HSE06 gives La4Ni3PtO10 in P-1 (-2% biaxial strain in the (001) plane) a cell volume per atom of 12.9 Å^3/atom.
r2SCAN predicts that L12 AuCu$_3$ in Pm$\bar{3}$m has a B$_0$ of 161 GPa. In experiments on it, the bulk modulus is 152 GPa.
GFN1-xTB (tight binding) gives WCo3Si5 in I-4m2 an arithmetic mean of the Voigt and Reuss shear moduli of 52.39 GPa, a Young's modulus (Voigt–Reuss–Hill average) of 142.6 GPa, an elastic stiffness c11 of 251.5 GPa, an elastic stiffness c12 of 121.2 GPa, an elastic stiffness c13 of 142.6 GPa and an elastic stiffness c33 of 221.4 GPa.
r2SCAN gives CaLaGdCu$_6$ in P6/mmm a cell volume per atom of 19.4 Å^3/atom.